crystal	space group	system	theory	remark	result	expt.
anatase-type zirconia(110) surface	-	7.0 Å thick film	GGA-PBEsol	-	electron affinity 2.50 eV	ZrO2 (phase not stated): electron affinity 2.4 eV
Cu2WS2Se2	Fmm2	sheet, 2 layers	PBE+D3(BJ)	doubtful	ionization potential 5.56 eV	-
Zn4Be2Hg3Cd3S12	Cm	-	PET-OMat-S+D3(BJ) (machine-learned potential)	-	bulk modulus 66 GPa	-
Rb2CdI4	I4/mmm	-	MS2	-	computed band gap 1.92 eV	-
MnZnSe2	P-3m1	-	LDA	-	magnetic moment 1.21 μB/atom	-
Al4PAs2Sb	Pmm2	neutral V_Sb defect, 32-atom host supercell	GGA-PBEsol	-	net spin moment of the cell 0.994 μB	-
ordered InSe0.5S0.5	R3m	ultrathin sheet, 3L	PBE+D3(BJ)	doubtful	electron affinity 4.52 eV	-
rock-salt lanthanum arsenide	-	-	PET-OMAD-S (machine-learned potential)	-	volume 28.9 Å³/atom	volume 29.09 Å³/atom (diffraction)
PtAu	R-3m	(10-10) surface, 5.8 Å film	GGA-PBEsol	-	density of states within about 0.2 eV of the Fermi level 1.028 states/eV per atom	-
iron monoaluminide	-	thin (110)-oriented layer, roughly 8 Å in thickness, outermost Al sites occupied by Ti	LDA	-	work function 4.66 eV	-
Si2CGe	P3m1	Sb substituting for Ge, 1 in 9	GGA-PBEsol	-	density of states within about 0.4 eV of the Fermi level 0.265 states/eV per atom	-
KCo2In9	P6/mmm	Ni substituting for Co, 1 in 4	vdW-DF	doubtful: it includes the strain energy of another functional's geometry	substitution energy -0.28 eV	-
Si2CN4	Aea2	(100) surface, 13.8 Å film	PBE0@PBE	-	computed band gap 5.87 eV	-
BaMoS3	P63/mmc	(10-10) surface, 11.5 Å film	GGA-PBEsol	-	magnetic moment 0.25 μB/atom	-
NiIr2Si6(100) surface	I4/mmm	3.9 Å thick film	PET-OMat-S (machine-learned potential)	-	surface energy 1.24 J/m2	-
GaTiCl6	-	neutral V_Ti defect in a sheet, 32-atom host supercell	GGA-PBEsol	-	ionization potential 7.68 eV	-
NiCoSr2O5	P4/mmm	-	TPSS	-	magnetic moment 0.45 μB/atom	-
zinc-blende silicon carbide(110) surface	-	slab thickness 12.3 Å, H-passivated	GGA-PBE	-	electron affinity 3.26 eV	-
MoWGe2Si2	P4mm	neutral V_Ge defect (next to 1 Mo, 5 Si and 4 W), 24-atom host supercell	r²SCAN	-	density of states within about 0.4 eV of the Fermi level 0.354 states/eV per atom	-
CuFeMn6	Pm-3	neutral Fe_Cu defect, 32-atom host supercell	GGA-PBE	doubtful	mean outward shift of the defect site's first shell of neighbours -0.022 Å; largest shift of a host atom 0.028 Å	-
TiWTaC3	Imm2	-	rSCAN	-	density of states within about 0.4 eV of the Fermi level 0.339 states/eV per atom	-
SnGe	P63mc	As substituting for Ge, 1 in 18	LDA	doubtful	density of states within about 0.4 eV of the Fermi level 0.138 states/eV per atom	-
NiCoSi2(010) surface	Pmn21	10.3 Å thick film	r²SCAN	-	surface energy 2.85 J/m2	-
ZrSi2N4	Pm	neutral V_N defect (site 8 of 8), 28-atom simulation cell, with respect to the elemental phases	PET-OMat-S (machine-learned potential)	-	formation energy 3.27 eV	-
Al3LuO6	R3	Ge_Al defect (site 1 of 3), 1-in-12 replacement	PBE+D3(BJ)	-	net spin moment of the cell 1 μB; largest spin moment on one atom 0.571 μB	-
theta-alumina(001) surface	-	11.0 Å thick film	GGA-PBE	-	electron affinity 3.82 eV	Al2O3 (phase not stated): electron affinity 1.92 eV
SnGeS2Se2	Pm	ultrathin sheet, 4L	r2SCAN+rVV10	doubtful	electron affinity 5.51 eV	-
Pd4CoFe	Cm	-	GGA-PBEsol	-	largest spin moment on one atom 3.047 μB; energy of mixing from FeCo5 and FePd5 in the Cm structure 15.17 meV/atom	-
MoSSe	P-6m2	Cl_Se defect, 1-in-8 replacement	LDA	doubtful: it includes the strain energy of another functional's geometry	substitution energy 0.31 eV	-
rock-salt RbBr	Fm-3m	(110) surface, 19.4 Å film	PBE0@PBE	-	computed band gap 5.71 eV	bulk RbBr (rocksalt, Fm-3m): band gap 7.4 eV
InGaS3	Cm	-	PET-OMAD-S (machine-learned potential)	without LO-TO splitting	highest zone-center phonon 371 cm-1	-
silica	P6322	As_O defect (site 2 of 2), 1-in-24 replacement	PBE+D3(BJ)	-	net spin moment of the cell 1 μB; largest spin moment on one atom 0.389 μB	-